First-principles data

DFT-PBE predicts that La4N3F3 (P2/m) (-1.5% biaxial strain in the (001) plane) has an atomic volume of 17.9 Å³ per atom.
In the lab, TiRu (Pm-3m) shows a volume of 14.47 Å³/atom (diffraction). DFT-PBE predicts that B2 TiRu (No. 221) has an atomic volume of 14.6 Å³ per atom.